DFT results

When Al2AsSb (space group P-4m2) is calculated with DFT-PBE, the electron effective mass is 0.11 m_0. When InScAsCl (space group R3m) (at 4 GPa) is calculated with rev-vdW-DF2, the volume per atom is 25.7 A^3/atom. We ran DFT-PBE on ZrSi4C3Ge2 (space group R3m) (P = 9 GPa) (remark: doubtful: the cells may differ in a second way, such as a distortion that only some of them made, so their differences needn't come from the stated change) and found that its electronic density of states near the Fermi level (within about 0.2 eV) is 0.359 states/eV per atom. When W2TiVO8 (space group Immm) (under biaxial strain of +2.4% in the (001) plane) is calculated with PET-OMat-S (machine-learned potential) (remark: not the ground state; doubtful: it relaxed to a cell whose proportions differ from the given one's by over 8%), the E_strained − E_unstrained is 19.60 meV per atom and the average in-plane normal stress (+ tensile, − compressive) is 10.80 GPa. When Ta4CN (space group P312) ((11-20) in-plane biaxial strain of +1.6%, no out-of-plane cell relaxation) is calculated with PET-MAD-S 1.6 (machine-learned potential), the E_strained − E_unstrained is 12.29 meV per atom and the average in-plane normal stress (+ tensile, − compressive) is 8.935 GPa. We ran SevenNet-0+D3(BJ) (machine-learned potential) on HfSn3S7Se (space group Pm) (+2% axial strain along [100] at fixed cross-section) and found that its E_strained − E_unstrained is 2.767 meV per atom and its stress along the uniaxial loading direction (positive for tension) is 1.949 GPa. We ran DFT-PBEsol on Ga2Sb2SeSTe4 (space group Imm2) and found that its volume per atom is 26.1 A^3/atom. We ran DFT-PBEsol on Sc2In2Al3N7 (space group R3m) (under biaxial strain of +3% in the (0001) plane) and found that its theoretical energy gap is 0.94 eV. We ran DFT-PBE on CoMoS2Se2 (space group Cm) and found that its electronic density of states near the Fermi level (within about 0.2 eV) is 0.694 states/eV per atom. When Zn3SeTe2 (space group P3m1) is calculated with PBEsol+D3 (remark: without LO-TO splitting), the top zone-centre optical mode is 240 cm^-1. When HfZrTa2O8 (space group Pm) is calculated with DFT-PBEsol, the Ta-site bond length averaged over the 5 nearest neighbours is 2.071 Å. We ran DFT-PBEsol on K2FeO3 (space group Cmcm) and found that its volume per atom is 17.7 A^3/atom. We ran r2SCAN+rVV10 on α-WO3 (space group P4/nmm) (remark: doubtful: it includes the strain energy of another functional's geometry) and found that its structural energy difference relative to the Pm-3m form is -23.67 meV per atom. When Au4OS (space group P-43m) is calculated with rSCAN, the electron effective mass is 0.49 m_0. When HgMg3S2Se2 (space group P3m1) (under biaxial strain of -3% in the (11-20) plane) is calculated with GW (G0W0@PBE), the theoretical min. direct gap is 1.850 eV. We ran AM05 on GaAlS3 (space group Cm) (remark: doubtful) and found that its electron effective mass is 0.60 m_0. We ran SevenNet-l3i5 (machine-learned potential) on InGaAlAs3 (space group P3m1) and found that its C44 is 24.97 GPa. We ran PBE+D3(BJ) on SnPtS4 (space group P2/m) (+0.5% biaxial strain in the (100) plane) and found that its theoretical min. direct gap is 1.030 eV. We ran PBE+D3(BJ) on Mo2Se3Te (space group P3m1) (remark: doubtful) and found that its total (electronic + ionic) dielectric constant is 16.4. We ran DFT-r2SCAN on GaAlN2 (space group Pmc21) (-2% uniaxial deformation along [010]) and found that its hole conductivity effective mass (directional harmonic mean) is 0.694 m_0, its E_strained − E_unstrained is 4.409 meV per atom and its stress along the uniaxial loading direction (positive for tension) is -6.442 GPa. Experimentally, GaSe (R3m) has a band gap of 2.0 eV. When 3R-GaSe is calculated with GW (G0W0@PBE), the theoretical energy gap is 1.74 eV. When YScPt2Ga10 (space group Pmmm) is calculated with PET-OMat-S (machine-learned potential), the isotropic shear modulus μ (Hill approximation) is 35.36 GPa, the Hill-averaged Young's modulus is 92.82 GPa, the VRH Poisson's ratio is 0.312, the polycrystalline longitudinal sound velocity is 4.064 km s⁻¹, the polycrystalline shear wave velocity is 2.123 km s⁻¹ and the Debye characteristic temperature from elastic data is 267.6 K. Experiment gives unstrained Ge2Bi2Te5 (trigonal, P-3m1) a density of 7.28 g/cm³ (87 K, from X-ray cell). When Ge2Bi2Te5 (space group Cm) (+1.5% uniaxial deformation along [100]) is calculated with DFT-r2SCAN, the cell parameter a is 13.98 Å, the b-axis length is 6.170 Å, the unit-cell edge length c is 9.789 Å, the D_calc is 6.569 g/cm3, the mean nearest-neighbor separation is 2.850 Å and the shortest bond length from Bi to its first coordination sphere is 2.931 Å. Experiment gives unstrained GaSb (sphalerite, F-43m) a band gap of 0.68 eV (298 K). When zinc-blende GaSb (+2% uniaxial deformation along [111]) is calculated with PBE0, the theoretical energy gap is 0.79 eV.